crystal & symmetry & case & theory & result & expt. \\
\hline
Sb2SeTe2 & - & sheet, -0.75% uniaxial strain along a shortest lattice vector & WC & conduction-band effective mass 0.10 m_0 & - \\
Hf5Ge3 & P63/mcm & -1.5% biaxial strain in the (10-10) plane, other dimensions held & PBE & N(E) within ~0.4 eV of E$_{F}$ 0.495 states/eV per atom; energy relative to the unstrained structure 9.262 meV/atom; average in-plane normal stress (+ tensile, − compressive) -5.063 GPa & - \\
rutile VO$_{2}$ & P4$_{2}$/mnm & - & PBE & enthalpy of formation -2.29 eV atom⁻¹ & formation enthalpy = -713 kJ/mol (tetragonal) \\
ZrSn$_{2}$S$_{6}$ & C2/m & -1.5% biaxial strain in the (001) plane & rev-vdW-DF2 & conduction-band effective mass 0.69 m_0 & - \\
alpha-CaAlF$_{5}$ & C2/c & +3% shear strain between [001] and [010] & PBE0@PBE & computed E$_{g}$ 10.17 eV & - \\
α-AgAlO$_{2}$ & - & - & r2SCAN & volume per atom 10.4 Å^3/atom & AgAlO2 (P63/mmc): volume = 11.09 Å³/atom (diffraction) \\
Na$_{2}$FeO$_{4}$ & Cmcm & -2.4% biaxial strain in the (001) plane, other dimensions held & PBE & highest spin moment of any atom 1.177 Bohr magnetons; energy relative to the unstrained structure 4.250 meV/atom; average in-plane normal stress (+ tensile, − compressive) -2.114 GPa & - \\
Zr$_{3}$S$_{4}$ & Cmmm & -3% biaxial strain in the (100) plane & PET-OMat-S (machine-learned potential) & energy relative to the unstrained structure 19.12 meV/atom; average in-plane normal stress (+ tensile, − compressive) -5.417 GPa & - \\